Simulation summary

At the HSEsol level, the v_Se[0] defect (site 2 of 5) in CdZn5SSe5 [P3m1, No. 156] (36-atom cell) shows a calculated widest gap near the Fermi level of 2.276 eV and a calculated gap between filled and empty levels of 2.276 eV.
According to DFT (r2SCAN), the Cu_Nb defect in monoclinic GdNbO4 (1 in 4) has a calculated widest gap near the Fermi level of 2.564 eV and a calculated gap between filled and empty levels of 0.732 eV. When undoped GdNbO4 (monoclinic fergusonite, C2/c) is measured, the band gap is 4.93 eV (powder, UV-vis diffuse reflectance).
According to TASK, TlHgGaF6 [P312, No. 149] has a calculated widest gap near the Fermi level of 4.443 eV and a calculated gap between filled and empty levels of 4.443 eV.
According to hybrid DFT (HSE06), the Sr_K defect in KLaO2 [P6_3/mmc, No. 194] (1 in 8) has a calculated widest gap near the Fermi level of 4.912 eV and a calculated gap between filled and empty levels of 0.000 eV.
At the hybrid DFT (HSE06) level, the Se_Bi[0] defect in BaBiSe3 [P-1, No. 2] (30-atom cell) shows a calculated widest gap near the Fermi level of 1.050 eV and a calculated gap between filled and empty levels of 0.000 eV. In experiments on undoped BaBiSe3 (orthorhombic BaBiSe3 type, P212121), the band gap is 0.9 eV (powder, 300 K, diffuse reflectance).
According to HISS, the Ba_K[0] defect in K2BaMnV2O8 [P-3m1, No. 164] (28-atom cell) (remark: doubtful) has a calculated widest gap near the Fermi level of 2.921 eV.
At the hybrid DFT (HSE06) level, the Bi_S defect (site 3 of 9) in a sheet of ordered Hf0.6Zr0.4S1.8Te0.2 (1 in 18) shows a calculated widest gap near the Fermi level of 0.205 eV and a calculated gap between filled and empty levels of 0.000 eV.
At the vdW-DF2 level, 2H-SnS2 [P-3m1, No. 164] shows a calculated widest gap near the Fermi level of 0.571 eV and a calculated gap between filled and empty levels of 0.571 eV. Experiment gives SnS2 (P-3m1) a band gap of 2.3 eV (hexagonal).
According to DFT (r2SCAN), the Hg_In defect in InAl6Sb7 [R3m, No. 160] (1 in 4) (remark: doubtful: the moment doesn't fit the electron count, so bands are partly filled on this k-mesh) has a calculated widest gap near the Fermi level of 0.829 eV and a calculated gap between filled and empty levels of 0.000 eV.
At the HSE06+D3(BJ) level, the As_Se defect (site 3 of 3) in ordered GeS0.5Se1.5 [Cm, No. 8] (16.7% As) shows a calculated widest gap near the Fermi level of 1.347 eV, a calculated gap between filled and empty levels of 1.347 eV, a net spin moment of the cell of 1 μB and a largest spin moment on one atom of 0.404 μB.
At the DD-RSH-CAM level, the Zr_Nb defect in cubic double perovskite Sr2AlNbO6 (1 in 4) (remark: doubtful: the run may have ended in a false, metastable or unconverged electronic or spin state) shows a calculated widest gap near the Fermi level of 4.962 eV, a calculated gap between filled and empty levels of 0.000 eV, a net spin moment of the cell of 0.500 μB and a largest spin moment on one atom of 0.084 μB.
According to DFT (r2SCAN), Ca substituting for In in wurtzite InAs [P63mc] (1 in 18) has a calculated widest gap near the Fermi level of 0.264 eV and a calculated gap between filled and empty levels of 0.000 eV. In the lab, InAs (wurtzite, P63mc) shows a band gap of 0.48 eV (nanostructure, 10 K, polarized photocurrent spectroscopy).
At the DFT-PBEsol level, the Ti_Ge defect in Ba2ZrGeO6 [Fm-3m, No. 225] (1 in 4) shows a calculated widest gap near the Fermi level of 2.948 eV and a calculated gap between filled and empty levels of 2.948 eV.
According to DFT-PBEsol, Se substituting for I in Cs2CaCl2I2 [I4/mmm] (1 in 10) has a calculated widest gap near the Fermi level of 3.720 eV and a calculated gap between filled and empty levels of 0.000 eV.
At the GW (G0W0@r²SCAN) level, the S_i[0] defect in ordered InSe0.5S0.5 [P3m1, No. 156] (36-atom cell) shows a calculated widest gap near the Fermi level of 1.469 eV and a calculated gap between filled and empty levels of 1.469 eV.
At the hybrid DFT (HSE06) level, the Ti_V defect in BaV2P4O14 [P-1, No. 2] (1 in 4) (remark: doubtful) shows a calculated widest gap near the Fermi level of 2.053 eV.
According to r²SCAN+SOC, the Sn_Ga defect (site 2 of 2) in ordered In0.6Ga0.4P0.8As0.2 [Cm, No. 8] (1 in 6) has a calculated widest gap near the Fermi level of 0.839 eV and a calculated gap between filled and empty levels of 0.000 eV.
According to DFT (r2SCAN), the Li_i[0] defect in Ba2ZrSnO6 [Fm-3m, No. 225] (40-atom cell) has a calculated widest gap near the Fermi level of 4.633 eV and a calculated gap between filled and empty levels of 0.000 eV. When undoped BaZr0.5Sn0.5O3 (alloy, Pm-3m) is measured, the band gap is 4.2 eV (UV-vis diffuse reflectance at room temperature).
At the hybrid DFT (HSE06) level, the Sb_P[0] defect in ordered AlP0.25Sb0.75 [R3m, No. 160] (32-atom cell) shows a calculated widest gap near the Fermi level of 0.990 eV and a calculated gap between filled and empty levels of 0.990 eV.
At the DFT (r2SCAN) level, the v_In[0] defect in Sc2InN3 [Pmmm, No. 47] (24-atom cell) (remark: doubtful: the moment doesn't fit the electron count, so bands are partly filled on this k-mesh) shows a calculated widest gap near the Fermi level of 0.806 eV and a calculated gap between filled and empty levels of 0.000 eV.
At the hybrid DFT (HSE06) level, the Lu_Y defect in Y2CoS2Te2O14 [P-1, No. 2] (1 in 4) shows a calculated widest gap near the Fermi level of 4.706 eV, a calculated gap between filled and empty levels of 4.706 eV, a net spin moment of the cell of 6 μB and a largest spin moment on one atom of 2.695 μB.
At the DFT (r2SCAN) level, the N_O defect (site 2 of 4) in CuSeO4 [P-1, No. 2] (1 in 24) shows a calculated widest gap near the Fermi level of 1.003 eV and a calculated gap between filled and empty levels of 0.700 eV.
According to HSE06+D3(BJ), a neutral Ti-on-Zr antisite (site 2 of 2) in Zr2TiSn2Se10 [P3m1] (45-atom cell) has a calculated widest gap near the Fermi level of 0.764 eV and a calculated gap between filled and empty levels of 0.764 eV.
According to B1WC, Cs2Ag2ZrS3Se [P1, No. 1] has a calculated widest gap near the Fermi level of 2.959 eV and a calculated gap between filled and empty levels of 2.959 eV.
According to hybrid DFT (HSE06), the v_O[0] defect (next to 1 Bi and 2 In) in IrIn2BiO8 [Cmmm, No. 65] (24-atom cell) (remark: not the ground state) has a calculated widest gap near the Fermi level of 0.982 eV, a calculated gap between filled and empty levels of 0.982 eV, a net spin moment of the cell of 4 μB and a largest spin moment on one atom of 0.980 μB.
At the PBE0-1/3+SOC level, the Ni_Pd defect in LuPdAs [P31m, No. 157] (1 in 9) (remark: doubtful) shows a calculated widest gap near the Fermi level of 1.116 eV and a calculated gap between filled and empty levels of 1.116 eV.
According to hybrid DFT (HSE06), a neutral H vacancy (site 1 of 2) in Li2H4O2BrI [Pmm2] (40-atom cell) has a calculated widest gap near the Fermi level of 2.723 eV, a calculated gap between filled and empty levels of 1.958 eV, a net spin moment of the cell of 1 μB and a largest spin moment on one atom of 0.397 μB.
At the hybrid DFT (HSE06) level, the Ti_Mo defect in tetragonal BaMoO4 (1 in 4) shows a calculated widest gap near the Fermi level of 3.117 eV, a calculated gap between filled and empty levels of 2.178 eV, a net spin moment of the cell of 2 μB and a largest spin moment on one atom of 0.785 μB. Measurements on undoped BaMoO4 (scheelite, I41/a) find an optical gap of 4.3 eV (powder, solid-state synthesis at 900 C, crystallite size 154 nm, UV-Vis absorption).
According to DFT-PBEsol, the Li_Se[0] defect (3-fold site) in Cs2Li2ThSe4 [C2/m, No. 12] (27-atom cell) (remark: doubtful: the moment doesn't fit the electron count, so bands are partly filled on this k-mesh) has a calculated widest gap near the Fermi level of 1.131 eV and a calculated gap between filled and empty levels of 0.000 eV.
According to hybrid DFT (HSE06), the Fe_Si defect in Cu2HgSiSe4 [Pmn2_1, No. 31] (1 in 4) has a calculated widest gap near the Fermi level of 0.811 eV, a calculated gap between filled and empty levels of 0.000 eV, a net spin moment of the cell of 4 μB and a largest spin moment on one atom of 3.726 μB.
According to hybrid DFT (HSE06), K3H2F [Immm, No. 71] has a calculated widest gap near the Fermi level of 4.861 eV and a calculated gap between filled and empty levels of 4.861 eV.
At the DD-RSH-CAM level, Cd substituting for Zn in Cs2ZnSi [Cmcm] (1 in 8) shows a calculated widest gap near the Fermi level of 1.194 eV and a calculated gap between filled and empty levels of 1.194 eV.